tetragonal ordered Si₀.₅Sn₀.₅ (001) (space group P4₃22, no. 95), H-capped slab of thickness 5.9 Å / GW (G0W0@r2SCAN) / calculated band gap: 3.17 eV
BaPdInSn2, (100) film, about 10 Å thick (on the ordered crystal's own axes), with Ga for the outermost In / DFT (LDA) / calculated band gap: 0.00 eV
orthorhombic Cu₂ZnSiS₃Se (space group Ama2, no. 40) / DFT-HSE06 / calculated band gap: 2.11 eV
cubic TaTcIrAl (110) (space group F4̄3m, no. 216), 13.1-Å-thick slab / DFT (LDA) / calculated band gap: 0.00 eV
hexagonal Cs₂AgAuTe₂ (112̄0) (space group P6̄m2, no. 187), 4.7-Å-thick slab / DFT-PBEsol / calculated band gap: 1.84 eV
monoclinic Sb₂Se₂Te (space group Cm, no. 8) / rev-vdW-DF2 / calculated band gap: 0.32 eV
rhombohedral sodium zirconium chloride (Na₂ZrCl₆) (space group R3̄, no. 148), sheet, layer number N = 1 / GW (G0W0@r2SCAN) / calculated band gap: 7.70 eV
monoclinic Cu₂AlGaSeTe₃ (space group Cm, no. 8) / BLYP+D3 / calculated band gap: 0.00 eV
Ba4SrAu5 (space group P4/mmm), (110) surface, 8.3 Å film / DFT-PBEsol / calculated band gap: 0.00 eV
monoclinic Sc₆Te₂Se (space group C2/m, no. 12) / SCAN+rVV10 / calculated band gap: 0.00 eV
rhombohedral Na₃LaCl₆ (112̄0) (space group R3̄, no. 148), 7.0-Å-thick slab / DFT-r2SCAN / calculated band gap: 4.89 eV
monoclinic ordered GaP₀.₆As₀.₄ (010) (space group Cm, no. 8), 7.8-Å-thick slab / DFT-HSE06 / calculated band gap: 1.80 eV [experiment: bulk GaP0.6As0.4 (alloy, F-43m): band gap = 2.1 eV (300 K)]